Simulation summary

Formula, Symmetry, Case, Method, Remark, Result, experimental value
Li4RuO4, I4/m, -, PBEsol, without LO-TO splitting, highest phonon wavenumber at q = 0 (without LO–TO splitting) 698 cm^-1, -
W2Mn4GeSi, P4/mmm, -, PBEsol, -, single-crystal elastic constant C33 482.7 GPa; single-crystal elastic constant C44 102.3 GPa; VRH Poisson's ratio 0.313; longitudinal sound velocity vl (polycrystalline) 6.080 km s⁻¹; isotropic aggregate VS 3.171 km s⁻¹; ΘD (elastic) 459.5 K, -
Mn₄CoPtNi₄, P4/m, +2% biaxial strain parallel to (001), HSE06, not the ground state, magnetic moment per atom 2.08 μB per atom, -
ordered Ca₀.₅Sr₀.₅ZnSn, P3̄m1, -, PBEsol, -, mean density of states in a window of roughly ±0.2 eV centred on EF 0.205 states/eV per atom, -
C₄H₆N₂S₂Si, Pmmn, -, SevenNet-0+D3(BJ) (machine-learned potential), -, enthalpy of formation -0.20 eV/atom, -
Ag, Fm-3m, -1.5% biaxial strain in the (111) plane, r2SCAN, "doubtful: the k-mesh, or the interpolation on it, may be too coarse", lattice parameter a 4.080 Å; density 10.55 g cm⁻³; d_max from Ag to its first coordination shell 2.911 Å; out-of-plane strain ε⊥ for the (111) orientation 1.203 %, "unstrained Ag (Fm-3m): density = 10.5 g/cm³ (pure); unstrained Ag (fcc, Fm-3m): a = 4.086 Å"
NbMoS2Se2, R3m, -, r2SCAN+D3(BJ), -, density 5.795 g cm⁻³; mean NN distance 2.478 Å; lattice parameter a 3.318 Å; c-axis length 37.06 Å; avg. NN distance at the Nb site (6 neighbors) 2.516 Å, -
Ge4Si5C3, P3m1, "+1.6% biaxial strain in the (0001) plane, other dimensions held", PBEsol, -, mean density of states in a window of roughly ±0.4 eV centred on EF 0.143 states/eV per atom; strain energy per atom 4.916 meV/atom; half-trace of the in-plane stress tensor (compression negative) 3.298 GPa, -
Hf2ZrGeO8, I-42m, -, PBEsol, without LO-TO splitting, highest phonon wavenumber at q = 0 (without LO–TO splitting) 739 cm^-1, -
Au₂HfSSe₂, C2/m, -, PBEsol, doubtful: the gap is so narrow that the bands may be inverted, directionally averaged hole effective mass (harmonic mean) 0.424 m₀, -
Ne, Fm3̄m, -, rVV10, -, atomic volume 18.1 A^3/atom, -
NbW₃Se₆Te₂, P6̄m2, -, HSE06+D3(BJ), "doubtful: the average over energy may be far from the value at the Fermi level itself, and can even change the other way", mean density of states in a window of roughly ±0.4 eV centred on EF 0.212 states/eV per atom, -
MgLa₃Mn, Pm3̄m, -, r2SCAN, -, atomic volume 30.0 A^3/atom, -
AuAlSTe, I212121, -, PBEsol, doubtful: the gap is so narrow that the bands may be inverted, electron band mass 0.07 m₀, -
ordered AuAl₀.₅Ga₀.₅S₂, I222, -, r2SCAN+D3(BJ), -, enthalpy of formation -0.73 eV/atom, -
Ba₂NiAg₃Si₂, P3m1, at 4 GPa, HSE06, -, theoretical band gap 0.00 eV, -